Simulation summary

15R-SZn, uniaxially strained by +2.4% along [11-20] by PBEsol -> static k value 9; vs observed: unstrained SZn (F-43m): static permittivity 8.9 (300 K, oscillator fit to infrared reflectivity)
Ba2H2Se (I4/mmm, #139) by r²SCAN+D3(BJ) -> static k value 12
RbKAuAs (Amm2) by PBEsol (remark: doubtful) -> static k value 13
STeTl (P1, #1), (001) in-plane biaxial strain of +2.25% by r2SCAN (remark: doubtful) -> static k value 23
CaK2S4Sn2 (C2/m, #12), (100) in-plane biaxial strain of +1.2% by PBEsol (remark: doubtful) -> static k value 14
GaAlNAs (Cc) by PBEsol (remark: doubtful) -> static k value 15
BeCdS4Zn2 (P-42m, #111) by r2SCAN -> static k value 9
CdZnSnSe4 (I-4) by PBEsol (remark: doubtful) -> static k value 12
BeCdGeO3S (P1, #1) by PBEsol -> static k value 10
F6LiTlZr (P312, #149), +3% biaxial strain in (0001), no Poisson relaxation by r2SCAN -> static k value 11
SnHfSi2O7 (C2) by r²SCAN+D3(BJ)-ATM -> static k value 29
O6PtSeSr (P312, #149) by r²SCAN+D3(BJ)-ATM -> static k value 9